V2Ni3Ga (space group Cmmm, no. 65) was studied in r²SCAN, where its C44 equals 119 GPa, its C55 equals 117 GPa and its C66 equals 131 GPa. Within r²SCAN+rVV10, rock salt strontium telluride (space group Fm-3m, no. 225) is found to have an energy above the convex hull of 0.0 meV/atom, an energy of cohesion of 4.26 eV per atom, a ρ of 4.83 g/cm^3 and a ΔE_f with SOC of -2.032 eV per atom. In the lab, SrTe (Fm-3m) shows a cohesive energy of 660 kJ/mol (heats of formation) and a density of 4.83 g/cm³ (rock-salt). Na2CoSe2 (space group Ibam) was studied in r²SCAN shifted to the HSE06 gap, where its refractive index along the a axis at 589 nm equals 2.18, its b-axis refractive index at 589 nm equals 2.16 and its refractive index at 589 nm for light polarized along c equals 2.38. Within r²SCAN, BaSrMg2F8 (space group I-4, no. 82) is found to have an electric field gradient V_zz at Ba of -4.25 ×10²¹ V/m², an EFG asymmetry (Ba) of 0.00, a magnitude of the Ba quadrupole coupling constant of 24.3 MHz, a highest zero-field quadrupole resonance frequency of the Ba nuclei of 12.1 MHz, an electric field gradient V_zz at Sr of -1.48 ×10²¹ V/m² and an EFG asymmetry (Sr) of 0.00. Cu8SiSe6 (space group Pmn21) was studied in HSE06, where its calculated direct gap E_g^dir equals 1.29 eV and its calculated band gap including spin-orbit coupling equals 1.28 eV. In experiments on Cu8SiSe6 (phase matching PDF 00-039-1200, Pmn21), the band gap is 1.33 eV (film, photoluminescence). KSnCl2F (space group P21/m, no. 11) was studied in r²SCAN+rVV10, where its number of electrons in occupied 3p states per Cl atom equals 5.5, its centroid of the occupied Cl 3p PDOS (E_VBM = 0) equals -2.39 eV, its number of electrons in occupied 2p states per F atom equals 5.6 and its centroid of the occupied F 2p PDOS (E_VBM = 0) equals -4.02 eV. NiRhAs (space group Pnma, no. 62) was studied in r²SCAN, where its electric field gradient V_zz at Ni equals 1.02 ×10²¹ V/m², its EFG asymmetry (Ni) equals 0.02, its magnitude of the Ni quadrupole coupling constant equals 3.98 MHz, its highest zero-field quadrupole resonance frequency of the Ni nuclei equals 1.99 MHz, its electric field gradient V_zz at Rh equals -2.26 ×10²¹ V/m² and its EFG asymmetry (Rh) equals 0.24. Within r²SCAN, Li2CuP4O12 (space group P-1, no. 2) is found to have an electron m* at 12° relative to [1−10] of 14 mₑ. Within r²SCAN, Ca3MgPt3 (space group Cmcm) is found to have a Ca-3d N(E_F) per eV per Ca atom of 0.26 and a Pt-5d N(E_F) per eV per Pt atom of 0.16. Within HSE06, Ba3Ru4Ga4 (space group I-43m, no. 217) is found to have a calculated electronic band gap of 0.0 eV. Within r²SCAN+rVV10, diaboleite (Pb2Cu(OH)4Cl2) is found to have a net magnetic moment μ of 0.0 μB/atom. Sc3GaC (space group Pm-3m, no. 221) was studied in r²SCAN, where its colour parameter L* equals 74, its a* coordinate in CIELAB color space equals 1, its yellowness (b*) equals -9 and its chroma (C*_ab) equals 9. Mn3NiIr4 (space group Pmmm, no. 47) was studied in r²SCAN, where its magnetic moment on the nickel atom equals 0.55 Bohr magnetons. Within r²SCAN, Ca2Pd3Sn2 (space group C2/m, no. 12) is found to have a plasma frequency ω_p of 3.73 eV, an RMS Fermi velocity of 5.71 ×10⁵ m/s, a ρ_0 × λ of 22.0 ×10⁻¹⁶ Ω m², a minimum unscreened plasma frequency of 2.82 eV, a maximum plasma frequency of 4.96 eV and a figure of merit ρλ along the optimal transport axis of 13.0 ×10⁻¹⁶ Ω m². Within r²SCAN, strontium indium sulfide (SrIn2S4) (space group Cmcm, no. 63) is found to have an effective mass of electrons along the crystallographic c axis of 0.19 mₑ, an electron mass parallel to the a-axis of 0.35 mₑ and a conduction-band effective mass along b of 1.6 mₑ. Within r²SCAN, IrTlPbH6 (space group P3m1, no. 156) is found to have a ⟨V_Bader⟩(Ir) of 19.5 Å^3, a ⟨V_Bader⟩(Tl) of 30.0 Å^3, a ⟨V_Bader⟩(Pb) of 26.0 Å^3 and a ⟨V_Bader⟩(H) of 7.4 Å^3.